{"formula": "BaCaY4O8", "sg": "F-43m, cubic", "xc": "r²SCAN", "mean atomic volume [Å³/atom]": 16.8}
{"formula": "Rb2K2ZnP2", "sg": "R-3m", "case": "+3.6% uniaxial strain along [1-100]", "xc": "LDA", "mean atomic volume [Å³/atom]": 33.8}
{"formula": "Hf2S3", "sg": "C2/m, monoclinic", "xc": "GGA-PBEsol", "mean atomic volume [Å³/atom]": 19.0}
{"formula": "TaCu6Al5", "sg": "Cmmm, orthorhombic", "xc": "HSE", "mean atomic volume [Å³/atom]": 13.7}
{"formula": "CsK2Cl3", "sg": "P-3m1, trigonal", "xc": "PET-MAD-S 1.6+D3(BJ) (machine-learned potential)", "mean atomic volume [Å³/atom]": 33.7}
{"formula": "WO3", "sg": "Pbcn", "case": "-2% biaxial strain in the (001) plane", "xc": "SevenNet-0 (machine-learned potential)", "mean atomic volume [Å³/atom]": 14.0, "experiment": "unstrained WO3 (P21/c): volume 13.22 Å³/atom (diffraction)"}
{"formula": "GeAs2Te4", "sg": "R3m, rhombohedral", "case": "R3m configuration, 20% heteroatomic pairs", "xc": "rev-vdW-DF2", "mean atomic volume [Å³/atom]": 28.0}
{"formula": "Ir4N", "sg": "Pm-3m, cubic", "xc": "revTPSS", "mean atomic volume [Å³/atom]": 13.1}